Calculated properties

[DFT-PBEsol] GaAl2NAs2 (space group Cm): density = 4.257 g cm⁻³, average nearest-neighbor distance = 2.182 Å, mean shortest distance from Al to any other atom = 2.122 Å
[DFT-r2SCAN] Mg2CdZnSe2S2 (space group C2): mean nearest-neighbour (NN) distance of selenium for a coordination number of 4 = 2.559 Å, mean nearest-neighbour (NN) distance of sulfur for a coordination number of 4 = 2.453 Å
[DFT-PBEsol] NaLi2AgI4 (space group I-42m): atomic volume = 34.9 Å^3/atom
[DFT-HSE06] Hf2V3Ni (space group R-3m): atomic volume = 15.5 Å^3/atom
[DFT-PBEsol] Zn3SiGe2P6 (space group C2): orientationally averaged effective hole mass (harmonic average) = 0.193 m₀, Hill shear modulus = 51.62 GPa, aggregate Young's modulus Y (VRH) = 129.2 GPa, maximum phonon frequency at Γ (simulation cell) = 467.7 cm^-1, enthalpy of mixing ΔH_mix from the P-4m2 end members ZnGeP2 and ZnSiP2 = -0.470 meV atom⁻¹, ν (Hill average) = 0.252
[PBEsol+D3(BJ)] titanite-type CaGe2O5 (space group C2/c): calculated smallest direct gap = 2.666 eV
[DFT-HSE06] Rb2ThSnS4 (space group P2/m): atomic volume = 29.8 Å^3/atom
[DFT-PBEsol] ZnHfO3 (space group R3c): second-order elastic constant C33 = 247.9 GPa, second-order elastic constant C44 = 76.48 GPa, maximum phonon frequency at Γ (simulation cell) = 745.0 cm^-1, ν (Hill average) = 0.314, aggregate compressional wave velocity V_P = 5.780 km s⁻¹, v_t (polycrystal) = 3.013 km s⁻¹
[MACE-MPA-0 (machine-learned potential)] Nb4WC2N3 (space group P-6m2): K_0 = 392 GPa
[MACE-MPA-0 (machine-learned potential)] SmIr2Sn2 (space group I4/mmm): Hill shear modulus = 34.36 GPa, aggregate Young's modulus Y (VRH) = 94.17 GPa, second-order elastic constant C11 = 140.2 GPa, second-order elastic constant C12 = 96.54 GPa, second-order elastic constant C13 = 111.3 GPa, second-order elastic constant C33 = 197.7 GPa
[DFT-HSE06] CuIr3 (space group Cmmm) (remark: without LO-TO splitting): top zone-centre optical mode = 224 cm^-1
[TM] Nb3Mo3Al2 (space group Pmm2): electronic density of states near the Fermi level (within about 0.2 eV) = 0.957 states/eV per atom
[PET-OMat-S+D3(BJ) (machine-learned potential)] S (space group Cmme), under 2 GPa pressure (remark: doubtful: it relaxed to a cell whose proportions differ from the given one's by over 8%; without LO-TO splitting): top zone-centre optical mode = 742 cm^-1; vs experiment: S (orthorhombic (rhombic), Fddd) at ambient pressure: highest zone-centre phonon 477 cm⁻¹ (100 K, Raman-active Ag internal mode, Raman scattering)
[r2SCAN+D3(BJ)] SeOF2 (space group Pca21), at 8 GPa: lowest zone-center optical phonon frequency (negative if imaginary) = 41.30 cm^-1
[PET-OMAD-S (machine-learned potential)] Nb5Sn (space group Cmmm): K_0 = 153 GPa
[DFT-r2SCAN] BeCu4S4Te (space group R3m): lowest zone-center optical phonon frequency (negative if imaginary) = 40.84 cm^-1
[DFT (LDA)] Y2Co2Ga (space group Immm) (remark: doubtful: it includes the strain energy of another functional's geometry): ΔH_f = -0.45 eV/atom
[WC] Ca2PdSe (space group R-3m) (remark: doubtful): orientationally averaged effective hole mass (harmonic average) = 0.134 m₀
[DFT-r2SCAN] Ti2N (space group P6_3/mmc): atomic volume = 12.5 Å^3/atom; vs experiment: Ti2N (I41/amd): volume 12.58 Å³/atom (diffraction)
[rVV10] orthorhombic Sb2Se3 (space group Pnma), -2% uniaxial strain along [001]: E_strain = 1.296 meV atom⁻¹, uniaxial normal stress (compression negative) = -0.725 GPa
[DFT-PBEsol] Ta5Pt (space group C2/m), +1.5% (100) biaxial strain (remark: without LO-TO splitting): top zone-centre optical mode = 183 cm^-1
[DFT-HSE06] Sr2MnSnO6 (space group I4/m): lowest zone-center optical phonon frequency (negative if imaginary) = 16.49 cm^-1
[DFT-r2SCAN] Li2TlAsI6 (space group R-3), uniaxial strain ∥ [0001]: +2%: lowest zone-center optical phonon frequency (negative if imaginary) = 28.34 cm^-1, mean electronic dielectric constant ε_∞ = 5.178, directionally averaged long-wavelength refractive index = 2.275
[OFR2] Bi2ScInO (space group P4/mmm): electronic density of states near the Fermi level (within about 0.2 eV) = 0.455 states/eV per atom
[PET-OMat-S (machine-learned potential)] SrCuBiTe3 (space group P21/m): lowest zone-center optical phonon frequency (negative if imaginary) = 29.28 cm^-1
[EAM (force field)] Ta7Mo (space group Cmmm), -2.4% biaxial strain in the (010) plane, other dimensions held: E_strain = 28.51 meV atom⁻¹, mean in-plane stress σ_∥ (positive = tensile) = -11.26 GPa
[DFT-HSE06] Gd3Na2InS6 (space group C2/m): calculated E_g = 1.73 eV
[GAM] Ni6InSn (space group P-6m2): electronic density of states near the Fermi level (within about 0.2 eV) = 1.083 states/eV per atom
[HISS] V2MoTe6 (space group C2/m), uniaxial strain ∥ [010]: -1.5% (remark: doubtful): electronic density of states near the Fermi level (within about 0.2 eV) = 0.198 states/eV per atom
[DFT-HSE06] Mg2Pb4TeSSe4 (space group C2/m): ΔH_f = -0.77 eV/atom
[DFT-PBEsol] BeZn3S4 (space group P3m1): atomic volume = 18.0 Å^3/atom
[SevenNet-0+D3(BJ) (machine-learned potential)] LaScGe2O7 (space group C2): lowest zone-center optical phonon frequency (negative if imaginary) = 76.07 cm^-1